Computed values

Within DFT (r2SCAN), Sc2Pt2Ge in P4/mbm is found to have a magnetic moment of 0.00 μB/atom.

Within DFT (r2SCAN), Mn₃O₈V₃ in C2/m, monoclinic is found to have a density of 4.83 g/cm³ and a cohesive energy of 5.69 eV/atom.

Na2LiAlF6 in Fm-3m was studied in DFT (PBE), where its volume equals 11.2 Å³/atom. As measured, Na2LiAlF6 (P21/c) has a volume of 10.65 Å³/atom (diffraction).

Bi₂O₇Se₂Th₃ in P-3m1, trigonal was studied in r²SCAN+rVV10, harmonic, where its lowest optical phonon at Γ (negative if imaginary) by r2SCAN equals 18 cm⁻¹, its highest phonon at Γ without the LO shift by r2SCAN equals 575 cm⁻¹, its lowest phonon among the waves that double the cell (negative if imaginary) by r2SCAN equals 6 cm⁻¹, its most imaginary phonon (negative, or 0 if there is none) by r2SCAN equals 0 cm⁻¹, its top of the phonon spectrum by r2SCAN equals 591 cm⁻¹ and its mean phonon frequency by r2SCAN equals 244 cm⁻¹.